Within DFT-r2SCAN, β-gallium oxyhydroxide (space group No. 31) is found to have a bulk elastic modulus of 153 GPa. Within DFT-r2SCAN, RuSi2 (ruthenium silicide) (space group No. 64) is found to have a bulk elastic modulus of 201 GPa. Within DFT-r2SCAN, YZnGe (yttrium zinc germanide) (space group No. 194) is found to have a bulk elastic modulus of 85 GPa. Within DFT-r2SCAN, Ni6GeSi (space group No. 123) is found to have a bulk elastic modulus of 227 GPa. Ba3Sb2O8 (space group No. 166) was studied in DFT-r2SCAN, where its bulk elastic modulus equals 73 GPa. Hf5Ga2C3 (hafnium gallium carbide) (space group No. 166) was studied in DFT-r2SCAN, where its bulk elastic modulus equals 161 GPa. Within DFT-r2SCAN, FeN (space group F-43m) is found to have a bulk elastic modulus of 168 GPa. Measurements on FeN (P63/mmc) find a bulk modulus of 185 GPa (single crystal, single-crystal synchrotron XRD in a diamond anvil cell). Within DFT-r2SCAN, TaNbO4 (space group I41) is found to have a bulk elastic modulus of 242 GPa. Within r²SCAN+rVV10, silicon monoselenide (SiSe) (space group No. 36) is found to have a bulk elastic modulus of 30 GPa. Within DFT-PBEsol, Sc5O2 (scandium oxide) (space group No. 12) is found to have a bulk elastic modulus of 95 GPa. MnFeGa (space group Pnma) was studied in DFT-r2SCAN, where its bulk elastic modulus equals 126 GPa. Hf3NiC (hafnium nickel carbide) (space group No. 63) was studied in DFT-r2SCAN, where its bulk elastic modulus equals 167 GPa. the W-Al compound W3Al (space group No. 223) was studied in DFT-r2SCAN, where its bulk elastic modulus equals 268 GPa. MgS (space group F-43m) was studied in r²SCAN+rVV10, where its bulk elastic modulus equals 61 GPa. Experimentally, MgS (Fm-3m) has a bulk modulus of 78.9 GPa (powder, high-pressure equation of state). Within DFT-r2SCAN, CaTaB4 (space group P6/mmm) is found to have a bulk elastic modulus of 200 GPa. Within DFT-r2SCAN, ZrFe4Si2 (space group Pnnm) is found to have a bulk elastic modulus of 149 GPa.